First-principles data

Au₄CoFe (space group Pm, #6) by MACE-MPA-0 (machine-learned potential) -> average volume per atom 16.3 A^3/atom
NbTa₂B₄ (space group P1, #1) by hybrid DFT (HSE06) -> average volume per atom 10.3 A^3/atom
AlSc₄YN₆ (space group C2/m, #12) by r²SCAN+D3(BJ) -> average volume per atom 11.4 A^3/atom
Sn₂BaGe (space group I4̄2m, #121) by MACE-MPA-0 (machine-learned potential) -> average volume per atom 30.1 A^3/atom
Na2ZnCl2Br2 (space group Cmmm) by hybrid DFT (HSE06) -> average volume per atom 25.8 A^3/atom
Ca2CoTeO6 (space group P21/c) by DFT (PBEsol) -> average volume per atom 11.6 A^3/atom
Ba2CaTaO6 (space group C2/m) by SevenNet-l3i5 (machine-learned potential) -> average volume per atom 15.8 A^3/atom
SrS2O6 (space group R3) by r²SCAN+D3(BJ) -> average volume per atom 18.6 A^3/atom
PtIBrCl (space group C2, #5) by PET-OMat-S+D3(BJ) (machine-learned potential) -> average volume per atom 27.9 A^3/atom
Nb₂TiSiGe₅ (space group C2, #5) by DFT (r2SCAN) -> average volume per atom 15.7 A^3/atom
NiCo₂Ru₃WTi (space group I2₁2₁2₁, #24) by DFT (r2SCAN) -> average volume per atom 12.8 A^3/atom
Ni2Co3Cu3Al8 (space group Amm2) by DFT (PBEsol) -> average volume per atom 12.0 A^3/atom
MoFe2Co2 (space group P-1) by DFT (PBEsol) -> average volume per atom 11.6 A^3/atom
HfTeSe₄ (space group C2/m, #12) by optB88-vdW -> average volume per atom 27.3 A^3/atom
W₂Si₃C₅ (space group Imm2, #44) by DFT (r2SCAN) -> average volume per atom 11.5 A^3/atom
ZnRh₂Nb (space group I4/mmm, #139) by DFT (PBEsol) -> average volume per atom 14.3 A^3/atom
MoCl4 (space group C2/m) by rVV10 -> average volume per atom 23.1 A^3/atom
ZrO₂ (space group P4₂/nmc, #137) by rigid-ion Morse (force field) (remark: doubtful) -> average volume per atom 11.0 A^3/atom [experiment: volume = 11.16 Å³/atom (diffraction)]
MnAgCuSiS₄ (space group I4̄, #82) by BEEF-vdW -> average volume per atom 20.5 A^3/atom
PtYbGe (space group Pnma, #62) by r²SCAN+D3(BJ)-ATM -> average volume per atom 18.9 A^3/atom
Ag₃CuPd₁₀Mo₂ (space group Amm2, #38) by MACE-MPA-0 (machine-learned potential) -> average volume per atom 15.6 A^3/atom
LaY2Ni2Au2 (space group P-1) by DFT (r2SCAN) -> average volume per atom 21.9 A^3/atom
In₄Au₃AgNb₄ (space group Imm2, #44) by DFT (PBEsol) -> average volume per atom 18.4 A^3/atom
SnSO (space group Imma, #74) by hybrid DFT (HSE06) -> average volume per atom 18.5 A^3/atom